DFT results

Hf₃ScCsN₅ [R3m, no. 160] by DFT (r2SCAN) → formation energy from the elements -1.70 eV/atom
WV₁₂N₃ [P1̄, no. 2] by DFT (r2SCAN) → density 7.25 g/cm³, energy relative to competing phases 16 meV atom⁻¹, cohesive energy (E_coh) 5.52 eV/atom, electronic DOS g(E_F) 0.58 per eV per atom
Mo₁₃As₂ [I4/mmm, no. 139] by DFT (r2SCAN) → net magnetic moment μ 0.00 μB per atom
Al₂GeSe [Pna2₁, no. 33] by hybrid DFT (HSE06) → calculated minimum direct band gap 2.13 eV, calculated band gap with SOC 1.90 eV, density 3.59 g/cm³, energy relative to competing phases 19 meV atom⁻¹
AlNiSc [Pnma, no. 62], (001) facet, spin-unpolarized by DFT (r2SCAN) → work function Φ 3.57 eV
Ca₅Ge₂Po₂ [I4₁/acd, no. 142] by hybrid DFT (HSE06) → calculated electronic band gap 1.42 eV
KLa5C2Cl10 [P21/c] by r2SCAN+rVV10 → density 3.89 g/cm³, energy relative to competing phases -7 meV atom⁻¹, cohesive energy (E_coh) 5.17 eV/atom
La2Be31Si2 [P-6] by DFT (r2SCAN) → incompressibility 102 GPa
Pd2TaGa [Fm-3m] by DFT (r2SCAN) → volume per atom 15.5 Å³ per atom
Zr₃Ca₂O₈ [C2/m, no. 12], (101̄) facet by DFT (r2SCAN) → surface energy γ 1.17 J/m²
ZrBeTe [P3̄m1, no. 164] by r2SCAN+rVV10 → incompressibility 52 GPa
Be₅Cd₂Hg₃Te₁₀ [I4̄2d, no. 122] by DD-r2SCANH with spin-orbit coupling → calculated electronic band gap 1.83 eV
HgZn(SH)SCl [P21/m], (001) surface by HSE06, as a correction to r2SCAN+rVV10 (remark: about 1.3 eV less on a face of like energy) → HSE06 E_vac − E_VBM at the most stable surface 7.54 eV, HSE06 electron affinity 4.92 eV
WPbTe₃ [Pnma, no. 62] by r2SCAN+rVV10 → degree of elongation of the equilibrium particle shape 1.37, Wulff shape flatness 1.28, percentage area of the main crystallographic form in the equilibrium habit 35 %, weighted surface energy of the Wulff shape 0.38 J/m², energy of formation for a particle 5 nanometres in size -0.037 eV/atom
C14 Al₂Hf, (112̄2) facet by DFT (r2SCAN) → surface energy γ 1.83 J/m²
WLi₃NaO₅ [P1̄, no. 2] by DFT (r2SCAN) → density 5.14 g/cm³, energy relative to competing phases 33 meV atom⁻¹, cohesive energy (E_coh) 5.10 eV/atom
Zr₄Cu₃N₄S₄ [R3̄m, no. 166] by hybrid DFT (HSE06) → calculated electronic band gap 0.00 eV
B7O2N5F2 [P21] by r2SCAN+rVV10 → hole polaron level depth (ε_pol − E_VBM) 0.44 eV, self-trapping energy of the hole polaron 0.07 eV
In₃O₄ [Fd3̄m, no. 227] by DFT (r2SCAN) → G-modulus 35 GPa, tensile modulus 98 GPa
YPbO [P4/nmm, no. 129] by DFT (r2SCAN) → density 8.22 g/cm³, cohesive energy (E_coh) 5.59 eV/atom, electronic DOS g(E_F) 0.182 per eV per atom
Ga₂₃Ge₂As₁₂P₁₁ [P3m1, no. 156] by hybrid DFT (HSE06) → formation energy from the elements -0.42 eV/atom
ScSrSb [I4/mmm, no. 139] by DFT (r2SCAN) → calculated electronic band gap 0.00 eV
beta-Ti₄Bi₂O₁₁, Liᵢ by a hydrogen-like model (on r2SCAN's band mass) (remark: a hydrogen-like estimate) → position of the defect's donor level below E_CBM 0.00 eV, depth of the defect's deepest level from the nearer band edge 0.00 eV
TiGaScZnO₆ [P2₁/m, no. 11] by DFT (r2SCAN) → formation energy from the elements -2.74 eV/atom
Be4Se3S [Pmn21], carriers: holes by HSE06 with spin-orbit coupling where it matters, at 300 K → valence-band DOS effective mass m_d* from HSE06 0.61 m0
Ca4La4IrPd31Al8 [Pmmm] by DFT (r2SCAN) → G-modulus 49 GPa, tensile modulus 129 GPa
Ni2Pd3Te5Se5 [Cm] by r2SCAN+rVV10 → formation energy from the elements -0.31 eV/atom
MnP-type RhSb, (011) facet by DFT (r2SCAN) → work function Φ 4.66 eV
Ca2CdO3 [C2/m], La on Ca's site by a hydrogen-like model (on r2SCAN's band mass) (remark: a hydrogen-like estimate) → HSE06 depth of the La donor level below the CBM 0.02 eV, min(E_T − E_V, E_C − E_T) for the deepest defect level in HSE06 0.02 eV
Mg₂SrN₂ [C2/m, no. 12] by DFT (r2SCAN) → formation energy from the elements -0.85 eV/atom
Sr₃Li₄Si₂N₆ [C2/m, no. 12] by an estimate of Ce³⁺'s light (PBEsol ΔSCF and a learned potential's force constants, scaled to measurement) → estimated Ce³⁺ 5d–4f photoluminescence (PL) energy 2.14 eV
RhAcGe₃ [I4mm, no. 107] by DFT (r2SCAN) → formation energy from the elements -0.77 eV/atom